DFT results

Within r²SCAN+rVV10, Pt3 Ta1 in P2_1/m is found to have a volume per atom of 15.4 Å^3/atom. In the lab, it shows a volume of 15.35 Å³/atom (diffraction). F2 Mg1 in Pa-3 was studied in hybrid DFT (HSE06), where its volume per atom equals 10.1 Å^3/atom. As measured, F2 Mg1 (P42/mnm) has a volume of 10.73 Å³/atom (diffraction). AgNb2O4Br3 in Cmm2 was studied in r²SCAN+rVV10, where its volume per atom equals 18.8 Å^3/atom. C2 Mg1 N2 S2 in Pnnm was studied in DFT (r2SCAN), where its volume per atom equals 17.4 Å^3/atom.